First-principles data

Experimentally, CoCr2O4 (Fd-3m) has a band gap of 2.5 eV (single crystal, 10 K, optical conductivity onset from reflectivity). When spinel CoCr2O4 (Fd-3m) (u: 7.8, double counting: following, bands: pbesol, kelvin: 600) is calculated with PBEsol+DMFT at 600 K with U = 7.8 eV, paramagnetic, the DMFT-calculated electronic gap of the paramagnet is 2.84 eV, the largest long-lived local moment of the paramagnet along a single axis from dynamical mean-field theory is 2.93 μB and the largest single-axis instantaneous local moment from dynamical mean-field theory is 3.07 μB.